Li2Cu2NCl in Immm was studied in PBE (remark: doubtful), where its m_e* equals 0.44 mₑ.

AgMgAuSn in F-43m (1.5 GPa) was studied in PBEsol, where its average volume per atom equals 19 A^3/atom.

Within LDA, Al3PAsSb in P3m1 (remark: without LO-TO splitting) is found to have a highest optical phonon frequency at Γ of 423 cm⁻¹.

Fe2PtPdNi4 in Amm2 (-1.5% [001] uniaxial strain, lateral dimensions fixed) was studied in PET-OMat-S (machine-learned potential), where its strain energy per atom equals 2.081 meV atom⁻¹ and its uniaxial stress σ (positive in tension) equals -3.563 GPa.

h-WO3 in P6/mmm (applied [11-20]–[1-100] shear of +4.5%) was studied in PET-OMat-S (machine-learned potential), where its strain energy per atom equals 13.66 meV atom⁻¹ and its shear stress component equals 6.176 GPa.

PbSn in I-4m2 (4 GPa) was studied in LDA, where its computed band gap equals 0.0 eV.

Within PBE0@PBE, ordered MgSe0.75S0.25 in Pm-3m (applied [001]–[110] shear of +3.6%) is found to have a computed minimum direct band gap of 3.264 eV.

Zn2SnGeO6 in R3 was studied in LDA, where its average volume per atom equals 10 A^3/atom.

K6SbPTe8 in Amm2 was studied in PBE, where its direction-averaged hole mass m_h (harmonic mean) equals 1.079 mₑ.

Within SevenNet-l3i5 (machine-learned potential), Sr2ZrNbO6 in P4/mmm is found to have a formation energy from the elements of -3.0 eV per atom.

Within PBEsol, Al2Ru in I4/mcm (9 GPa) is found to have an average volume per atom of 16 A^3/atom.

InGa2Sb3 in Cm (Cm order with 50% unlike pairs) was studied in PBEsol, where its formation energy from the elements equals -0.1 eV per atom.

Within PBE, tetragonal BaO2 (applied [001]–[100] shear of +1.8%) (remark: without LO-TO splitting) is found to have a highest optical phonon frequency at Γ of 880 cm⁻¹. Experiment gives unstrained BaO2 (I4/mmm) a highest zone-centre phonon of 843 cm⁻¹ (powder, Raman).

Within SevenNet-l3i5+D3(BJ) (machine-learned potential), Ge2ZrO6 in Immm is found to have a formation energy from the elements of -1.8 eV per atom.

cubic BaZrO3 in Pm-3m (initial space group P4mm) was studied in PBEsol, where its relative energy vs. the Pm-3m polymorph equals 0.00 meV atom⁻¹.

Within r2SCAN, InGa2BN4 in P3m1 is found to have a lattice constant a of 3.137 Å, a lattice parameter c of 10.36 Å, a ρ_calc of 6.039 g/cm^3, a mean NN distance of 1.822 Å, a shortest In nearest-neighbour distance of 2.056 Å and a maximum first-shell bond length around indium of 2.130 Å.

β-cristobalite SiO2 in I-42d ((001) biaxial strain, ε = +0.5%) was studied in GW (G0W0 from PBE), where its computed minimum direct band gap equals 8.822 eV. When unstrained SiO2 (P42/mnm) is measured, the optical gap is 8.75 eV (single crystal, 290 K, optical absorption threshold).

Within rigid-ion Morse (force field), Si2GeO6 in C2 ((010) biaxial strain, ε = -1.6%) is found to have an average volume per atom of 13 A^3/atom.

Within PBEsol+D3, AlInGa2O6 in P-3m1 (+1% biaxial strain parallel to (0001), zero out-of-plane strain) is found to have a computed band gap of 2.0 eV.

Within PBE, antiperovskite Co3InN (ε_[111] = -1%, uniaxial) is found to have an average volume per atom of 11 A^3/atom.

Ta2O5 in Pmmn was studied in HSE06@PBE, where its computed band gap equals 4.2 eV. As measured, Ta2O5 (phase not stated) has a band gap of 4.0 eV (approximate).

Within LDA, CrTiCN in Pmmm is found to have a density of states within about 0.4 eV of the Fermi energy of 0.367 states/eV per atom and a largest local spin magnetic moment μ_spin of 1.841 μ_B.

YTaAg3Ga3 in P-4m2 was studied in MS2 (remark: doubtful), where its density of states within about 0.2 eV of the Fermi energy equals 0.470 states/eV per atom.

ordered Mg0.75Zn0.25O in Cmmm ((001) biaxial strain, ε = -2%) was studied in PBEsol (remark: without LO-TO splitting), where its highest optical phonon frequency at Γ equals 579 cm⁻¹.